## lithium stannate (space group Cmmm), +2.4% uniaxial strain along [100]
DFT-LDA results
computed bandgap: 2.3 eV

## WPd2 (space group Immm), +3% biaxial strain in the (001) plane
HSEsol results
computed bandgap: 0.0 eV

## Cd$_{5}$MgS$_{4}$Se$_{2}$ (space group Cm)
DFT (PBEsol) results
computed bandgap: 1.1 eV

## Os$_{2}$GdSi$_{2}$ (space group I4/mmm)
HSE06 hybrid DFT results
computed bandgap: 0.0 eV

## antiperovskite AlY$_{3}$C
DFT-LDA results
computed bandgap: 0.0 eV

## Al$_{3}$CuLa (space group I4mm)
HSE06 hybrid DFT results
computed bandgap: 0.0 eV

## copper germanium selenide (space group P31m)
SOGGA results
computed bandgap: 0.0 eV
observed: Cu2GeSe3 (Imm2): band gap = 0.78 eV

## AlBiPAs (space group P$\bar{4}$m2)
HSE06 hybrid DFT results
computed bandgap: 0.0 eV

## Cd$_{3}$STe$_{2}$ (space group P3m1)
HSE12s+SOC results
computed bandgap: 0.7 eV

## Mo$_{2}$WTaSi$_{8}$ (space group Pmmm)
HSE06 hybrid DFT results
computed bandgap: 0.0 eV

## ordered Ba$_{0.25}$Ca$_{0.75}$S (space group Cmmm)
HSE06 hybrid DFT results
computed bandgap: 3.2 eV

## ordered Sn$_{0.5}$Ge$_{0.5}$S$_{0.25}$Te$_{0.75}$ (space group R3m), -1.5% biaxial strain in the (0001) plane
PBE0 results
computed bandgap: 0.9 eV

## Al$_{6}$TiLu (space group P$\bar{6}$m2)
HSE06 hybrid DFT results
computed bandgap: 0.0 eV

## ordered ZnS$_{0.2}$Se$_{0.8}$ (space group R3m)
BLYP+U results
computed bandgap: 1.2 eV
observed: ZnS0.2Se0.8 (P63mc): band gap = 2.84 eV (nanostructure, UV-vis absorption edge)

## ditungsten carbide (space group P$\bar{3}$1m)
HSE12s results
computed bandgap: 0.0 eV
observed: W2C (hexagonal): band gap = 0 eV (a metal, no gap)

## InAl2P2As (space group Imm2)
rSCAN results
computed bandgap: 1.5 eV

## Pt$_{6}$MoMg (space group P4/mmm)
HSE06 hybrid DFT results
computed bandgap: 0.0 eV

## Ga3AlPSb3 (space group Cm), +2% biaxial strain in the (010) plane, other dimensions held
DFT (PBEsol) results
computed bandgap: 0.0 eV

## BaSr2Ga (space group P4/mmm)
DFT (PBEsol) results
computed bandgap: 0.0 eV

## PdAu (space group C2/m)
HSE12s results
computed bandgap: 0.0 eV

## Al2Cu2IrPtTa2 (space group No. 115)
DFT (PBEsol) results
computed bandgap: 0.0 eV

## GeO2 (space group I4/m)
r2SCAN+rVV10 results
computed bandgap: 3.8 eV
observed: GeO2 (rutile, P42/mnm): band gap = 4.68 eV (10 K, optical absorption)

## Y$_{2}$MgSiO$_{6}$ (space group I4/m)
r2SCAN+D3(BJ)-ATM results
computed bandgap: 4.2 eV

## potassium chloride, on the lattice of TlCl
DFT (PBEsol) results
computed bandgap: 5.0 eV
observed: unstrained KCl (rocksalt, Fm-3m): band gap = 8.4 eV